{"formula": "AgNO3", "sg": "R3c", "xc": "MACE-MPA-0 (machine-learned potential)", "atomic volume [Å³/atom]": 14.4, "observed": "AgNO3 (Pbca): volume = 12.97 Å³/atom (diffraction)"}
{"formula": "BIn3N3P", "sg": "P3m1", "xc": "LDA", "atomic volume [Å³/atom]": 14.2}
{"formula": "LaGa2Si2", "sg": "P-3m1", "xc": "PET-OMat-S (machine-learned potential)", "atomic volume [Å³/atom]": 22.1}
{"formula": "Bi2O6SrZr", "sg": "R3", "case": "pressure: 2 GPa", "xc": "AM05", "atomic volume [Å³/atom]": 15.4}
{"formula": "CaCsF4Tl", "sg": "I4mm", "xc": "r²SCAN", "atomic volume [Å³/atom]": 20.4}
{"formula": "La4O", "sg": "Pm-3m", "case": "biaxially strained by -0.8% in the (110) plane", "xc": "TM", "atomic volume [Å³/atom]": 27.2}
{"formula": "KNa2SSbSe3", "sg": "Cm", "xc": "r²SCAN", "atomic volume [Å³/atom]": 28.2}
{"formula": "InGaAl4P6", "sg": "P3m1", "case": "-1% biaxial strain in the (0001) plane", "xc": "PBEsol", "atomic volume [Å³/atom]": 20.9}
{"formula": "O2SrZn", "sg": "R-3m", "case": "biaxially strained by -1% in the (10-10) plane", "xc": "PBEsol", "atomic volume [Å³/atom]": 18.3, "observed": "unstrained O2SrZn (Pnma): volume = 13.90 Å³/atom (diffraction)"}
{"formula": "trigonal Se", "sg": "P3121", "case": "uniaxially strained by +3% along [0001]", "xc": "LDA", "remark": "doubtful: it relaxed to a cell whose proportions differ from the given one's by over 8%", "atomic volume [Å³/atom]": 23.0, "observed": "unstrained Se (P3121): volume = 27.26 Å³/atom (diffraction)"}
{"formula": "NiRu2Sc3", "sg": "P4/mmm", "xc": "vdW-DF3-opt1", "atomic volume [Å³/atom]": 15.7}
{"formula": "S4SnTe", "sg": "P2/m", "xc": "rev-vdW-DF2", "atomic volume [Å³/atom]": 23.8}